orthorhombic GeSi2 (Imma), at 6 GPa; PET-OMat-S (machine-learned potential); average κL at 300 K: 48.10 W/mK; average lattice thermal conductivity of the isotopically pure crystal at 300 K: 53.49 W/mK
orthorhombic Au2O3 (Fdd2); PET-OMAD-S (machine-learned potential); average κL at 300 K: 32.67 W/mK; average lattice thermal conductivity of the isotopically pure crystal at 300 K: 32.69 W/mK
cassiterite (O2Sn); PET-OMAD-S (machine-learned potential); average κL at 300 K: 36.58 W/mK; κph(300 K) perpendicular to the c axis: 29.81 W/mK; lattice thermal conductivity parallel to c (300 K): 50.11 W/mK; average lattice thermal conductivity of the isotopically pure crystal at 300 K: 38.59 W/mK; vs lab value: thermal conductivity 30.3 W/(m K) (ceramic, 311 K, 98% O2Sn, bulk density 6.62 g/cm3), thermal conductivity 55 W/(m K) (rutile, in the basal plane), thermal conductivity 98 W/(m K) (along c, 300 K)
rhombohedral Al2B3N5 (R3m), -0.75% biaxial strain in the (0001) plane; PET-MAD-S 1.6 (machine-learned potential); average κL at 300 K: 106.6 W/mK; κph(300 K) perpendicular to the c axis: 131.3 W/mK; lattice thermal conductivity parallel to c (300 K): 57.17 W/mK; average lattice thermal conductivity of the isotopically pure crystal at 300 K: 111.7 W/mK
cooperite (PtS), +1% uniaxial strain along [100]; PET-OMat-S (machine-learned potential); average κL at 300 K: 57.41 W/mK; κph(300 K) perpendicular to the c axis: 58.16 W/mK; lattice thermal conductivity parallel to c (300 K): 55.91 W/mK; average lattice thermal conductivity of the isotopically pure crystal at 300 K: 59.90 W/mK
GaAlB2N4 (R3m), +1% biaxial strain in the (0001) plane; PET-OMAD-S (machine-learned potential); average κL at 300 K: 22.45 W/mK; κph(300 K) perpendicular to the c axis: 26.55 W/mK; average lattice thermal conductivity of the isotopically pure crystal at 300 K: 23.04 W/mK
wurtzite OZn, +1% uniaxial strain along [11-20]; PET-OMat-S (machine-learned potential); average κL at 300 K: 44.75 W/mK; κph(300 K) perpendicular to the c axis: 42.13 W/mK; lattice thermal conductivity parallel to c (300 K): 50.00 W/mK; average lattice thermal conductivity of the isotopically pure crystal at 300 K: 48.79 W/mK; vs lab value: unstrained OZn (P63mc): thermal conductivity 54 W/(m K) (300 K, handbook value), thermal conductivity 54 W/(m K) (single crystal, along c, 300 K); unstrained OZn (wurtzite, P63mc): thermal conductivity 60 W/(m K) (in the basal plane)
Mg2SeS (P3m1), 3 + 3 superlattice; PET-OMAD-S (machine-learned potential); average κL at 300 K: 7.801 W/mK; κph(300 K) perpendicular to the c axis: 9.688 W/mK; lattice thermal conductivity parallel to c (300 K): 4.027 W/mK; average lattice thermal conductivity of the isotopically pure crystal at 300 K: 8.105 W/mK